compound	symmetry	functional	calculated electronic band gap [eV]	observed
monoclinic Ba2Ag2Te3	C2/m	DFT-HSE06	1.98	-
orthorhombic MgZn2O3	Imm2	DFT-r2SCAN	1.99	MgZn2O3 (alloy, P63mc): band gap 3.99 eV (film, optical transmission)